Relaxed structures from a DFT study of N on O's site in SrBi2Ta2O9 (Cmc21)

They can include metastable forms and reference structures, such as a clean host or a free molecule. Learned potentials proposed many of the starting structures, and made any amorphous part.

A periodic cell (Bi36NO161Sr18Ta36, charge +4, atomic moments summing to 0.8 μB), relaxed in r2SCAN with forces of up to 0.11 eV/Å left:
252
Lattice="12.5713 8.3291 0 12.5713 -8.3291 0 0 0 -16.6749" pbc="T T T"
Bi 17.601 -1.199 -16.455
Bi 7.522 -1.29 -16.403
Bi 20.043 1.52 -16.364
Bi 17.601 4.307 -16.315
Bi 7.639 4.543 -16.35
O 10.366 -2.728 -15.495
O 14.663 -2.72 -15.52
O 2.285 0.079 -15.51
O 23.061 0.05 -15.48
O 10.45 2.832 -15.526
O 14.736 2.841 -15.528
O 10.834 -5.56 -15.377
O 14.464 -5.524 -15.372
O 10.861 0.027 -15.416
O 14.367 0.029 -15.377
O 10.933 5.573 -15.405
O 14.307 5.601 -15.402
O 6.239 0.119 -15.327
O 6.305 -2.718 -15.117
O 18.797 -2.733 -15.128
O 18.81 0.043 -15.144
O 18.805 2.815 -15.108
O 4.911 2.562 -15.03
O 8.641 4.591 -14.167
O 12.717 -7.199 -14.069
O 12.526 -1.64 -14.127
O 8.592 -0.902 -14.093
O 12.596 3.904 -14.099
O 16.536 4.526 -14.077
Ta 14.592 -6.978 -14.004
Sr 12.575 -4.18 -14.004
Ta 10.484 -1.386 -14.023
Ta 14.618 -1.386 -14.013
Sr 12.564 1.387 -14.01
Ta 22.929 1.394 -14.006
O 21.113 1.666 -14.016
Ta 14.669 4.144 -14.009
Ta 10.477 4.157 -14.029
Sr 12.573 6.897 -13.984
O 16.54 -1.351 -13.919
N 4.449 1.907 -13.936
Bi 7.542 0.963 -13.567
Bi 7.51 -4.351 -13.528
Bi 17.232 -3.605 -13.535
Bi 4.944 -1.682 -13.503
Bi 20.152 -1.535 -13.502
Bi 17.617 1.2 -13.506
O 5.246 2.286 -12.922
O 14.535 -2.897 -12.775
O 2.269 -0.1 -12.754
O 10.472 2.691 -12.759
O 10.437 -2.853 -12.741
O 23.095 -0.085 -12.744
O 14.677 2.67 -12.742
O 10.881 -5.639 -12.645
O 14.427 -5.647 -12.594
O 10.88 -0.071 -12.638
O 14.255 -0.077 -12.621
O 10.895 5.483 -12.632
O 14.28 5.483 -12.624
O 18.846 -2.856 -12.368
O 6.279 -2.937 -12.32
O 6.268 -0.208 -12.345
O 18.897 -0.086 -12.308
O 18.811 2.651 -12.337
O 8.595 0.991 -11.472
O 8.61 -4.576 -11.372
O 16.526 -4.152 -11.352
O 21.209 -1.775 -11.377
O 12.544 -3.99 -11.314
O 3.962 -1.839 -11.34
O 16.508 0.986 -11.309
Ta 10.453 1.359 -11.255
O 12.547 1.601 -11.298
O 12.618 7.198 -11.326
Sr 12.566 -6.937 -11.187
Ta 10.457 -4.197 -11.241
Ta 14.66 -4.162 -11.206
Sr 12.539 -1.42 -11.192
Ta 14.657 1.358 -11.223
Sr 12.574 4.122 -11.222
Ta 10.501 6.913 -11.242
Ta 14.677 6.904 -11.22
Bi 20.097 1.523 -10.761
Bi 7.509 -1.303 -10.739
Bi 17.567 -1.208 -10.682
Bi 17.573 4.277 -10.731
Bi 7.596 4.372 -10.628
Bi 4.885 1.401 -10.525
O 10.438 -2.733 -9.957
O 14.561 -2.678 -9.955
O 2.181 0.073 -9.973
O 23.046 0.052 -9.957
O 10.411 2.833 -9.984
O 14.667 2.85 -9.969
O 10.797 0.032 -9.858
O 10.891 5.596 -9.865
O 10.838 -5.529 -9.845
O 14.347 -5.502 -9.833
O 14.252 0.049 -9.831
O 14.277 5.593 -9.829
O 6.257 2.836 -9.698
O 6.282 -2.741 -9.549
O 18.865 -2.668 -9.529
O 6.235 0.01 -9.533
O 18.869 0.083 -9.521
O 18.84 2.829 -9.548
O 12.607 -7.196 -8.562
O 16.502 -1.046 -8.563
O 8.616 4.539 -8.642
O 12.528 -1.613 -8.509
O 8.581 -1.039 -8.518
Ta 23.014 1.386 -8.452
O 3.964 1.708 -8.502
O 21.174 1.719 -8.509
O 12.533 3.899 -8.54
Ta 10.501 4.149 -8.461
O 16.522 4.493 -8.517
Ta 14.626 -6.957 -8.421
Sr 12.556 -4.16 -8.431
Ta 10.445 -1.396 -8.447
Ta 14.64 -1.384 -8.444
Sr 12.542 1.364 -8.437
Ta 14.676 4.155 -8.447
Sr 12.558 6.931 -8.416
Bi 7.554 -4.364 -7.984
Bi 17.592 1.22 -7.965
Bi 17.596 -4.333 -7.946
Bi 5.018 -1.608 -7.942
Bi 20.118 -1.529 -7.937
Bi 7.597 1.15 -7.935
O 10.445 -2.876 -7.175
O 14.646 -2.872 -7.189
O 2.103 -0.11 -7.179
O 23.062 -0.088 -7.175
O 10.417 2.69 -7.194
O 14.648 2.674 -7.186
O 10.89 -5.627 -7.075
O 14.266 -5.63 -7.053
O 10.834 -0.062 -7.07
O 14.254 -0.065 -7.055
O 10.834 5.481 -7.073
O 14.257 5.473 -7.061
O 6.316 -2.9 -6.774
O 18.847 -2.881 -6.771
O 6.269 -0.115 -6.765
O 18.85 -0.103 -6.762
O 6.32 2.668 -6.814
O 18.839 2.672 -6.774
O 8.618 -4.607 -5.79
O 16.525 -4.532 -5.828
O 3.95 -1.802 -5.771
O 21.186 -1.758 -5.761
O 8.602 0.991 -5.807
O 16.515 1.002 -5.762
Ta 10.464 -4.205 -5.674
Ta 14.669 -4.185 -5.672
O 12.565 -3.947 -5.724
Sr 12.545 -1.415 -5.659
Ta 10.472 1.364 -5.67
Ta 14.668 1.356 -5.677
O 12.537 1.617 -5.746
Ta 10.472 6.915 -5.669
Ta 14.672 6.902 -5.667
O 12.57 7.153 -5.738
Sr 12.557 -6.97 -5.633
Sr 12.563 4.141 -5.647
Bi 7.571 -1.26 -5.214
Bi 17.589 -1.248 -5.21
Bi 5.084 1.524 -5.232
Bi 20.133 1.539 -5.2
Bi 7.565 4.301 -5.215
Bi 17.622 4.258 -5.245
O 10.412 -2.734 -4.392
O 14.694 -2.712 -4.405
O 23.021 0.049 -4.383
O 2.111 0.053 -4.39
O 10.436 2.845 -4.397
O 14.676 2.84 -4.407
O 10.852 -5.531 -4.283
O 14.295 -5.517 -4.28
O 10.828 0.039 -4.291
O 14.257 0.043 -4.286
O 10.871 5.583 -4.285
O 14.275 5.587 -4.279
O 6.327 -2.753 -4.032
O 18.883 -2.681 -4.036
O 18.878 0.035 -3.988
O 6.295 0.053 -4.036
O 6.35 2.82 -4.033
O 18.84 2.818 -4.005
O 12.554 -7.198 -2.955
O 12.534 -1.635 -3.019
O 8.618 -1 -2.987
O 16.514 -1.04 -2.962
O 21.176 1.74 -2.991
O 12.583 3.917 -2.962
O 8.623 4.544 -2.976
O 16.531 4.519 -3
Sr 12.556 -4.172 -2.882
Ta 10.477 -1.399 -2.895
Ta 14.657 -1.381 -2.905
Ta 2.101 1.389 -2.898
Sr 12.558 1.383 -2.882
Ta 23.034 1.38 -2.887
O 3.958 1.743 -2.911
Ta 10.471 4.171 -2.893
Ta 14.666 4.158 -2.908
Sr 12.582 6.937 -2.885
Bi 20.114 -1.55 -2.556
Bi 5.018 -1.705 -2.545
Bi 7.599 1.168 -2.499
Bi 17.572 1.203 -2.464
Bi 7.561 -4.398 -2.425
Bi 17.61 -4.376 -2.407
O 10.471 -2.866 -1.591
O 14.535 -2.835 -1.621
O 2.091 -0.071 -1.599
O 22.996 -0.091 -1.587
O 10.49 2.691 -1.618
O 14.693 2.687 -1.624
O 10.857 -5.619 -1.502
O 14.238 -5.615 -1.503
O 10.893 -0.065 -1.516
O 14.246 -0.062 -1.514
O 10.891 5.502 -1.501
O 14.293 5.497 -1.502
O 18.893 -2.841 -1.255
O 6.315 -0.187 -1.338
O 6.297 -2.909 -1.239
O 18.881 -0.099 -1.249
O 6.231 2.553 -1.2
O 18.818 2.653 -1.225
O 16.5 -4.403 -0.425
O 3.989 -1.738 -0.251
O 8.632 0.951 -0.268
O 16.526 0.95 -0.284
O 8.603 -4.596 -0.229
Sr 12.572 -6.938 -0.123
Ta 10.449 -4.203 -0.107
Ta 14.679 -4.181 -0.141
O 12.54 -3.996 -0.091
O 21.225 -1.899 -0.089
Sr 12.574 -1.431 -0.123
Bi 4.903 1.149 -0.141
Ta 10.455 1.348 -0.13
Ta 14.672 1.368 -0.137
O 12.607 1.593 -0.146
Sr 12.589 4.12 -0.106
Ta 10.539 6.914 -0.102
Ta 14.714 6.902 -0.12
O 12.579 7.197 -0.145

A periodic cell (Bi16NO71Sr8Ta16, charge +5), relaxed in HSE06 with forces of up to 0.51 eV/Å left:
112
Lattice="0 0 -11.1166 0 11.1055 -5.5583 12.5713 -2.7764 0" pbc="T T T"
O 10.453 8.396 -15.457
O 1.74 8.383 -15.404
O 6.35 8.439 -15.059
O 8.627 4.525 -14.178
O 12.532 3.982 -14.101
O 3.96 7.289 -14.064
Ta 10.524 4.174 -13.997
Sr 12.549 6.884 -14.001
Ta 2.102 6.971 -13.997
Bi 7.582 6.826 -13.574
Bi 5 9.513 -13.474
Bi 5.082 4.018 -13.356
O 10.495 2.724 -12.712
O 1.996 5.526 -12.72
O 10.442 8.291 -12.711
O 1.719 2.744 -12.631
O 10.843 5.526 -12.641
O 1.69 8.306 -12.635
O 6.293 8.185 -12.353
O 6.246 2.545 -12.259
O 6.375 5.488 -12.334
O 3.941 3.966 -11.48
O 8.693 0.956 -11.43
O 3.971 9.333 -11.4
Sr 12.564 -1.377 -11.266
Bi 4.942 1.095 -11.289
O 0.02 9.973 -11.299
Ta 10.528 1.389 -11.214
Ta 2.11 4.192 -11.232
O 0.013 4.379 -11.25
O 8.671 6.467 -11.218
Sr 0.022 6.932 -11.242
Ta 10.555 6.956 -11.206
Ta 2.139 9.735 -11.249
Bi 5.091 7.085 -10.87
Bi 7.529 -1.266 -10.822
Bi 7.721 4.599 -10.719
O 10.892 0.007 -9.851
O 2.217 0.094 -9.932
O 10.468 2.83 -9.923
O 2.134 5.614 -9.929
O 10.936 5.586 -9.869
O 10.485 8.383 -9.915
O 6.27 0.157 -9.792
O 1.828 2.801 -9.838
O 1.822 8.382 -9.844
O 6.268 5.625 -9.581
O 6.256 8.384 -9.608
O 4.969 2.524 -9.344
O 8.672 4.629 -8.564
O 0.041 6.745 -8.559
O 8.614 -0.877 -8.487
O 0.044 1.123 -8.517
Ta 1.901 1.379 -8.464
N 4.314 1.936 -8.456
Ta 10.451 -1.352 -8.438
Sr 0.021 4.222 -8.438
Ta 10.501 4.209 -8.441
Ta 1.998 6.992 -8.448
Sr 0.013 9.761 -8.431
O 4.004 7.037 -8.312
Bi 7.647 0.963 -7.961
Bi 4.662 4.949 -7.971
Bi 5.051 9.368 -8.002
Bi 7.692 6.79 -7.823
O 4.798 1.979 -7.353
O 2.181 -0.052 -7.196
O 10.553 2.744 -7.173
O 2.001 5.488 -7.199
O 10.549 8.306 -7.15
O 10.953 -0.053 -7.112
O 1.822 2.724 -7.089
O 10.929 5.539 -7.086
O 1.727 8.314 -7.066
O 6.349 -0.193 -6.816
O 6.283 5.551 -6.798
O 6.36 8.274 -6.729
O 8.679 0.983 -5.963
O 3.981 4.213 -5.863
O 8.675 6.583 -5.829
O 3.975 9.447 -5.778
Ta 10.529 1.392 -5.684
Ta 2.137 4.196 -5.655
O 0.007 4.35 -5.717
Ta 10.545 6.95 -5.655
O 0.016 9.978 -5.664
Sr 0.025 1.428 -5.608
Sr 0.011 6.925 -5.638
Ta 2.122 9.713 -5.645
Bi 7.531 -1.258 -5.139
Bi 5.067 7.136 -5.067
Bi 7.618 4.343 -4.998
Bi 4.933 1.44 -4.766
O 2.173 0.066 -4.394
O 10.444 2.809 -4.386
O 2.027 5.641 -4.367
O 10.84 0.027 -4.318
O 1.882 2.814 -4.308
O 10.845 5.585 -4.314
O 6.296 0.024 -3.955
O 6.333 2.847 -4.039
O 6.375 5.732 -3.98
O 0.056 1.192 -3.021
Ta 10.472 -1.339 -2.882
O 8.634 -0.985 -2.931
Ta 2.041 1.399 -2.855
Sr 0.029 4.198 -2.9
O 4.002 1.618 -2.825
Bi 7.696 1.199 -2.342
O 2.04 -0.05 -1.586
O 10.938 -0.022 -1.544
O 6.321 -0.166 -1.323

A periodic cell (Bi16NO71Sr8Ta16, charge +4, net moment 1 μB), relaxed in HSE06 with forces of up to 0.42 eV/Å left:
112
Lattice="0 0 -11.1166 0 11.1055 -5.5583 12.5713 -2.7764 0" pbc="T T T"
O 10.487 8.411 -15.454
O 1.728 8.4 -15.393
O 6.328 8.423 -15.064
O 8.622 4.513 -14.157
O 12.524 3.994 -14.111
O 3.944 7.274 -14.069
Ta 10.518 4.181 -13.995
Sr 12.545 6.925 -14
Ta 2.081 6.982 -13.989
Bi 7.561 6.811 -13.571
Bi 4.969 9.48 -13.458
Bi 5.072 3.985 -13.387
O 10.509 2.73 -12.707
O 1.956 5.545 -12.716
O 10.46 8.302 -12.713
O 1.71 2.746 -12.627
O 10.845 5.534 -12.64
O 1.679 8.326 -12.634
O 6.218 2.523 -12.281
O 6.376 5.46 -12.338
O 6.27 8.155 -12.342
O 3.926 4.01 -11.545
O 8.694 0.949 -11.434
O 3.961 9.321 -11.377
O 0.018 9.989 -11.303
Bi 4.928 1.123 -11.197
Sr 0.011 1.409 -11.233
Ta 10.518 1.39 -11.217
Ta 2.099 4.196 -11.228
O 0.015 4.372 -11.24
O 8.673 6.463 -11.218
Sr 0.024 6.931 -11.223
Ta 10.555 6.962 -11.206
Ta 2.131 9.731 -11.231
Bi 7.52 -1.297 -10.824
Bi 5.08 7.037 -10.815
Bi 7.731 4.582 -10.736
O 2.263 0.102 -9.923
O 10.462 2.834 -9.928
O 2.12 5.622 -9.933
O 10.945 5.602 -9.87
O 10.472 8.392 -9.92
O 10.899 0.016 -9.845
O 6.289 0.14 -9.767
O 1.863 2.816 -9.833
O 1.795 8.386 -9.839
O 6.281 5.587 -9.579
O 6.26 8.366 -9.594
O 4.845 2.554 -9.462
O 8.691 4.635 -8.581
O 0.028 6.744 -8.557
O 8.619 -0.878 -8.481
O 0.111 1.155 -8.498
Ta 10.445 -1.331 -8.434
Ta 1.994 1.402 -8.432
N 4.388 1.924 -8.386
Sr 0.03 4.218 -8.432
Ta 10.53 4.207 -8.442
Ta 2.05 6.988 -8.434
O 3.996 7.055 -8.363
Sr 0.026 9.761 -8.423
Bi 7.54 0.988 -7.979
Bi 5.037 9.349 -7.983
Bi 4.686 4.726 -7.91
Bi 7.667 6.739 -7.846
O 5.174 2.244 -7.391
O 2.219 -0.038 -7.17
O 10.541 2.752 -7.167
O 1.99 5.496 -7.192
O 10.95 -0.04 -7.102
O 1.83 2.741 -7.058
O 10.928 5.55 -7.079
O 1.728 8.317 -7.065
O 10.558 8.313 -7.149
O 6.325 -0.232 -6.805
O 6.312 5.451 -6.8
O 6.339 8.221 -6.724
O 8.658 0.997 -5.943
O 3.953 4.224 -5.821
O 8.678 6.62 -5.837
O 3.969 9.389 -5.772
Ta 10.491 1.396 -5.685
O 0.002 4.374 -5.719
Ta 10.539 6.962 -5.658
O 0.034 9.989 -5.664
Sr 0.022 1.433 -5.618
Ta 2.094 4.21 -5.634
Sr 0.004 6.938 -5.643
Ta 2.125 9.722 -5.635
Bi 7.516 -1.275 -5.144
Bi 5.048 7.117 -5.079
Bi 7.631 4.323 -5.011
Bi 4.921 1.427 -4.897
O 2.156 0.069 -4.387
O 10.433 2.819 -4.384
O 2.01 5.66 -4.359
O 10.843 0.039 -4.316
O 1.826 2.833 -4.297
O 10.835 5.599 -4.311
O 6.319 2.823 -4.163
O 6.274 0.023 -3.984
O 6.385 5.719 -3.996
O 0.048 1.188 -3.02
Ta 10.49 -1.337 -2.882
O 8.643 -0.98 -2.931
Ta 2.057 1.408 -2.856
O 3.977 1.684 -2.915
Sr 0.014 4.207 -2.893
Bi 7.656 1.146 -2.36
O 2.071 -0.04 -1.582
O 10.943 -0.019 -1.537
O 6.334 -0.209 -1.308

A periodic cell (Bi16NO71Sr8Ta16, charge +3, net moment 2 μB), relaxed in HSE06 with forces of up to 0.16 eV/Å left:
112
Lattice="0 0 -11.1166 0 11.1055 -5.5583 12.5713 -2.7764 0" pbc="T T T"
O 10.444 8.379 -15.469
O 1.678 8.362 -15.404
O 6.289 8.514 -15.122
O 8.651 4.554 -14.18
O 12.542 3.935 -14.078
O 3.936 7.316 -14.138
Ta 10.526 4.161 -13.989
Sr 12.558 6.882 -13.971
Ta 2.094 6.953 -14.014
Bi 5.071 4.098 -13.489
Bi 7.589 6.811 -13.455
Bi 5.034 9.593 -13.525
O 10.481 2.706 -12.715
O 2.079 5.48 -12.731
O 10.509 8.273 -12.72
O 1.699 2.703 -12.615
O 10.857 5.504 -12.626
O 1.692 8.252 -12.621
O 6.31 2.673 -12.385
O 6.343 5.464 -12.354
O 6.273 8.235 -12.377
O 8.665 1.012 -11.372
O 3.943 3.838 -11.398
O 3.941 9.347 -11.413
Sr 12.554 -1.401 -11.255
O 0.011 4.357 -11.293
O 8.651 6.607 -11.331
O 0.029 9.924 -11.267
Ta 10.505 1.368 -11.22
Ta 2.088 4.161 -11.244
Sr 0.016 6.914 -11.197
Ta 10.491 6.926 -11.201
Ta 2.082 9.7 -11.225
Bi 7.521 -1.189 -10.813
Bi 5.121 1.704 -10.818
Bi 4.996 7.27 -10.834
Bi 7.589 4.393 -10.693
O 2.139 0.055 -9.93
O 10.5 2.812 -9.927
O 2.06 5.561 -9.927
O 10.894 5.573 -9.862
O 10.496 8.376 -9.921
O 10.889 0.005 -9.849
O 1.79 2.778 -9.839
O 1.814 8.341 -9.83
O 6.387 0.206 -9.63
O 6.16 3.134 -9.624
O 6.315 5.792 -9.622
O 6.192 8.523 -9.605
O 8.661 4.594 -8.579
O 8.635 -0.885 -8.459
O 0.011 1.123 -8.532
Ta 1.899 1.355 -8.453
O 0.033 6.712 -8.511
O 3.994 6.965 -8.519
Ta 10.468 -1.368 -8.431
Sr 0.014 4.204 -8.423
Ta 10.48 4.176 -8.437
Ta 2.074 6.924 -8.421
Sr 0.012 9.687 -8.424
N 4.077 1.603 -8.336
Bi 4.933 4.727 -8.335
Bi 7.667 1.006 -7.971
Bi 7.665 6.808 -7.851
Bi 5.1 9.576 -7.948
O 4.899 2.071 -7.576
O 2.062 -0.099 -7.182
O 10.478 2.704 -7.174
O 2.081 5.439 -7.153
O 10.462 8.259 -7.153
O 10.93 -0.07 -7.089
O 1.748 2.691 -7.062
O 10.896 5.5 -7.073
O 1.761 8.263 -7.056
O 6.318 5.422 -6.905
O 6.345 -0.141 -6.807
O 6.342 8.266 -6.773
O 8.67 0.955 -5.84
O 8.654 6.527 -5.812
Ta 10.523 1.378 -5.661
O 12.54 1.59 -5.731
Sr 0.016 6.902 -5.651
Ta 10.541 6.93 -5.655
O 12.563 7.183 -5.726
O 3.955 9.326 -5.697
Ta 2.134 9.694 -5.651
Sr 12.557 -1.406 -5.601
O 3.941 3.788 -5.566
Ta 2.143 4.126 -5.636
Bi 7.535 -1.161 -5.14
Bi 5.026 7.2 -5.106
Bi 7.647 4.435 -5.022
Bi 4.869 1.606 -4.868
O 2.149 0.049 -4.392
O 10.449 2.813 -4.377
O 2.042 5.606 -4.371
O 10.863 0.011 -4.286
O 1.672 2.782 -4.281
O 10.875 5.579 -4.302
O 6.307 2.915 -4.024
O 6.345 5.733 -3.989
O 6.27 0.112 -3.921
O 3.924 1.753 -2.971
Ta 10.449 -1.374 -2.879
O 8.621 -1.018 -2.945
O 0.027 1.105 -2.942
Ta 2.017 1.375 -2.862
Sr 0.008 4.174 -2.887
Bi 7.608 1.225 -2.39
O 2.111 -0.098 -1.599
O 10.897 -0.057 -1.521
O 6.309 -0.09 -1.235

A periodic cell (Bi16NO71Sr8Ta16, charge +2, net moment 1 μB), relaxed in HSE06 with forces of up to 0.10 eV/Å left:
112
Lattice="0 0 -11.1166 0 11.1055 -5.5583 12.5713 -2.7764 0" pbc="T T T"
O 10.51 8.407 -15.498
O 1.706 8.368 -15.434
O 6.342 8.416 -15.075
O 12.543 3.953 -14.116
O 8.646 4.543 -14.125
O 3.929 7.321 -14.075
Ta 10.511 4.187 -14.003
Ta 2.088 6.971 -14.006
Sr 0.005 9.738 -14.024
Bi 7.535 6.808 -13.569
Bi 5.015 9.488 -13.453
Bi 5.047 3.949 -13.371
O 10.483 2.713 -12.738
O 2.015 5.528 -12.726
O 1.67 8.326 -12.654
O 10.432 8.273 -12.738
O 1.689 2.743 -12.643
O 10.88 5.518 -12.643
O 6.21 2.509 -12.258
O 6.376 5.43 -12.341
O 6.272 8.171 -12.337
O 3.921 3.908 -11.45
O 8.68 0.942 -11.384
O 3.942 9.325 -11.358
O 12.569 1.617 -11.288
O 12.56 7.217 -11.331
Bi 4.957 1.037 -11.192
Sr 0.022 1.386 -11.219
Ta 10.503 1.387 -11.227
Ta 2.095 4.165 -11.238
O 8.677 6.451 -11.245
Sr 0.025 6.921 -11.229
Ta 10.563 6.956 -11.229
Ta 2.118 9.705 -11.23
Bi 7.73 4.594 -10.757
Bi 7.621 -1.22 -10.707
Bi 5.063 7.03 -10.716
O 10.473 2.85 -9.961
O 10.457 8.396 -9.962
O 2.021 0.037 -9.939
O 10.901 0.034 -9.86
O 1.759 2.824 -9.851
O 2.103 5.621 -9.949
O 10.942 5.597 -9.872
O 1.7 8.38 -9.871
O 6.285 0.108 -9.767
O 6.328 5.612 -9.559
O 6.288 8.415 -9.589
O 4.982 2.306 -9.249
O 8.642 -0.958 -8.58
N 3.984 1.804 -8.609
O 8.676 4.597 -8.578
O 3.955 7.315 -8.568
O 0.043 1.167 -8.498
Sr 0.014 4.189 -8.455
Ta 10.515 4.199 -8.456
O 0.032 6.71 -8.523
Ta 2.081 6.954 -8.455
Ta 10.475 -1.349 -8.449
Ta 2.044 1.407 -8.428
Sr 0.023 9.744 -8.429
Bi 4.999 9.386 -8.02
Bi 7.532 1.202 -7.845
Bi 7.605 6.767 -7.836
Bi 4.944 4.181 -7.652
O 2.165 -0.037 -7.163
O 10.504 2.726 -7.198
O 2.127 5.498 -7.174
O 10.475 8.286 -7.185
O 10.902 -0.035 -7.091
O 10.887 5.524 -7.087
O 1.731 8.301 -7.09
O 1.683 2.766 -7.048
O 6.289 -0.121 -6.806
O 6.262 2.722 -6.776
O 6.263 8.208 -6.78
O 6.3 5.516 -6.678
O 8.64 1.044 -5.915
O 8.656 6.61 -5.812
O 12.559 7.171 -5.775
O 3.951 9.482 -5.79
Ta 10.501 1.405 -5.687
O 12.564 1.663 -5.747
O 3.936 3.905 -5.722
Ta 2.043 4.176 -5.653
Sr 0.003 6.965 -5.661
Ta 10.515 6.951 -5.672
Ta 2.086 9.718 -5.664
Sr 0.002 1.404 -5.65
Bi 7.558 -1.244 -5.121
Bi 5.077 1.568 -5.094
Bi 5.082 7.125 -5.115
Bi 7.607 4.314 -5.044
O 2.098 0.058 -4.391
O 10.432 2.844 -4.41
O 2.058 5.63 -4.375
O 10.859 0.064 -4.33
O 1.705 2.83 -4.298
O 10.858 5.605 -4.313
O 6.343 0.12 -4.037
O 6.348 2.865 -3.968
O 6.348 5.71 -3.985
O 12.562 -1.612 -3.012
O 8.65 -0.98 -3.036
O 3.941 1.737 -2.966
Ta 10.509 -1.358 -2.892
Ta 2.087 1.409 -2.894
Sr 0.003 4.196 -2.869
Bi 7.617 1.184 -2.392
O 2.057 -0.033 -1.607
O 10.907 -0.035 -1.538
O 6.334 -0.174 -1.319

A periodic cell (Bi16NO71Sr8Ta16, charge +1), relaxed in HSE06 with forces of up to 0.27 eV/Å left:
112
Lattice="0 0 -11.1166 0 11.1055 -5.5583 12.5713 -2.7764 0" pbc="T T T"
O 10.419 8.403 -15.5
O 1.668 8.388 -15.403
O 6.266 8.51 -15.114
O 12.555 3.929 -14.089
O 8.658 4.568 -14.131
O 3.919 7.335 -14.134
Ta 10.529 4.187 -13.992
Ta 2.073 6.957 -14.013
Sr 0.026 9.762 -13.977
Bi 5.025 4.016 -13.475
Bi 7.555 6.796 -13.456
Bi 4.992 9.539 -13.461
O 10.502 2.716 -12.73
O 2.092 5.497 -12.737
O 10.462 8.275 -12.731
O 1.686 2.722 -12.622
O 10.884 5.519 -12.625
O 1.67 8.274 -12.628
O 6.25 2.608 -12.414
O 6.331 5.417 -12.357
O 6.233 8.171 -12.352
O 8.673 0.994 -11.364
O 3.934 3.814 -11.431
O 3.915 9.322 -11.37
O 0.037 4.397 -11.289
O 8.648 6.566 -11.326
O 12.566 7.186 -11.275
Sr 0.043 1.399 -11.163
Ta 10.501 1.376 -11.228
Ta 2.083 4.173 -11.224
Sr 0.007 6.931 -11.192
Ta 10.495 6.944 -11.208
Ta 2.065 9.72 -11.233
Bi 5.06 1.615 -10.774
Bi 7.553 -1.197 -10.748
Bi 7.597 4.402 -10.743
Bi 4.994 7.193 -10.735
O 10.489 2.837 -9.957
O 2.16 0.072 -9.932
O 10.909 0.053 -9.862
O 2.126 5.612 -9.941
O 10.893 5.599 -9.858
O 10.467 8.4 -9.938
O 1.808 2.816 -9.837
O 1.709 8.369 -9.845
O 6.173 3.081 -9.696
O 6.367 0.195 -9.623
O 6.301 5.711 -9.586
O 6.232 8.476 -9.581
O 8.671 4.575 -8.612
O 12.554 -1.599 -8.522
O 8.675 -0.839 -8.549
O 0.009 6.694 -8.528
O 3.938 7.268 -8.54
Ta 10.571 -1.362 -8.436
Ta 2.259 1.43 -8.41
Sr 0.039 4.164 -8.413
Ta 10.499 4.169 -8.444
Ta 2.08 6.966 -8.426
Sr 0.001 9.714 -8.422
Bi 4.995 4.303 -8.253
N 4.083 1.729 -8.175
Bi 7.609 1.002 -7.969
Bi 7.612 6.702 -7.883
Bi 5.049 9.479 -7.922
O 5.2 2.15 -7.524
O 2.039 -0.087 -7.162
O 10.454 2.707 -7.178
O 2.098 5.484 -7.161
O 10.469 8.255 -7.175
O 10.891 -0.04 -7.061
O 10.897 5.502 -7.074
O 1.696 8.291 -7.061
O 1.675 2.742 -7.049
O 6.379 5.225 -6.899
O 6.364 -0.229 -6.8
O 6.286 8.143 -6.779
O 8.649 0.976 -5.788
O 8.661 6.518 -5.804
Sr 0.015 1.393 -5.665
Ta 10.494 1.39 -5.656
O 12.533 1.639 -5.723
Ta 2.117 4.144 -5.659
Sr 0.01 6.923 -5.652
Ta 10.52 6.946 -5.661
O 12.566 7.213 -5.725
O 3.929 9.293 -5.737
O 3.918 3.78 -5.625
Ta 2.107 9.726 -5.64
Bi 7.537 -1.188 -5.12
Bi 5.012 7.178 -5.091
Bi 4.856 1.597 -4.987
Bi 7.651 4.406 -5.024
O 2.136 0.063 -4.389
O 10.434 2.854 -4.386
O 2.059 5.634 -4.386
O 10.874 0.04 -4.279
O 1.658 2.816 -4.283
O 10.89 5.607 -4.294
O 6.279 2.901 -4.112
O 6.268 0.108 -3.964
O 6.362 5.733 -4.008
O 0.021 1.118 -2.967
O 3.906 1.792 -3.023
Ta 10.48 -1.365 -2.879
O 8.646 -1.001 -2.942
Ta 2.022 1.397 -2.872
Sr 0.007 4.186 -2.886
Bi 7.554 1.163 -2.399
O 2.114 -0.068 -1.601
O 10.928 -0.053 -1.511
O 6.318 -0.158 -1.22
